Calculations on As1 Ge1 Ni1 (#31) with DFT-r2SCAN yield a volume of 15.6 Å³ per atom.

Calculations on B4 Ce1 Co4 (#137) with DFT-PBE yield a volume of 9.9 Å³ per atom. Experiment gives it a volume of 10.13 Å³/atom (diffraction).

Calculations on O2 Pt1 (#60) with HSE06+D3 yield a volume of 10.4 Å³ per atom.

Calculations on Cu2TiTe2 (P-3m1) with DFT-PBE yield a volume of 21.2 Å³ per atom.

With DFT-r2SCAN, we obtain for O3 Sn2 Th2 Ti2 (#139) a volume of 18.5 Å³ per atom.

With vdW-DF3-opt2, we obtain for Bi2 Br3 Cu1 O2 (#111) a volume of 21.4 Å³ per atom.

Calculations on Cr2 Pu2 S5 (#11) with DFT-r2SCAN yield a volume of 21.7 Å³ per atom.

With r2SCAN+rVV10, we obtain for Cl1 I4 Nb1 (#79) a volume of 38.4 Å³ per atom.

Calculations on O4 Pr2 Zn1 (#64) with DFT-r2SCAN yield a volume of 13.7 Å³ per atom.

With DFT-r2SCAN, we obtain for Li3AuO3 (P42/mnm) a volume of 10.6 Å³ per atom. Experiment gives it a volume of 10.60 Å³/atom (diffraction).

Calculations on S6 Sc1 Ti3 (#36) with DFT-r2SCAN yield a volume of 19.1 Å³ per atom.

With PBE+U, we obtain for Mn5 O8 (#166) a volume of 11.2 Å³ per atom. In experiments on Mn5 O8 (C2/m), the volume is 10.42 Å³/atom (diffraction).

Calculations on F9 Fr9 Mn2 O2 (#139) with r2SCAN+U yield a volume of 25.4 Å³ per atom.

With r2SCAN+U, we obtain for FeF3 (Pm-3m) a volume of 14.3 Å³ per atom. Measurements on FeF3 (R-3c) find a volume of 12.98 Å³/atom (diffraction).

Calculations on Ba2 Fe1 O6 Sn1 (#99) with DFT-r2SCAN yield a volume of 13.3 Å³ per atom.

With DFT-r2SCAN, we obtain for SmNi4Cd (F-43m) a volume of 14.4 Å³ per atom.

With r2SCAN+U, we obtain for Au1 Ba2 Fe1 O6 (#225) a volume of 13.2 Å³ per atom.

With DFT-r2SCAN, we obtain for Co1 N2 Ta1 (#194) a volume of 10.0 Å³ per atom.

Calculations on Ir1 La1 Os1 P1 (#129) with DFT-r2SCAN yield a volume of 19.7 Å³ per atom.

With HSEsol, we obtain for Be2 S1 Se1 (#122) a volume of 15.4 Å³ per atom.

Calculations on Cd1 Np1 O4 (#65) with DFT-r2SCAN yield a volume of 14.0 Å³ per atom.

With rev-vdW-DF2, we obtain for As2 Ga1 K3 (#72) a volume of 31.4 Å³ per atom.

With DFT-r2SCAN, we obtain for Cu1 K3 O4 (#71) a volume of 17.1 Å³ per atom.

With DFT-r2SCAN, we obtain for In1 Ir2 K3 O9 (#164) a volume of 12.7 Å³ per atom.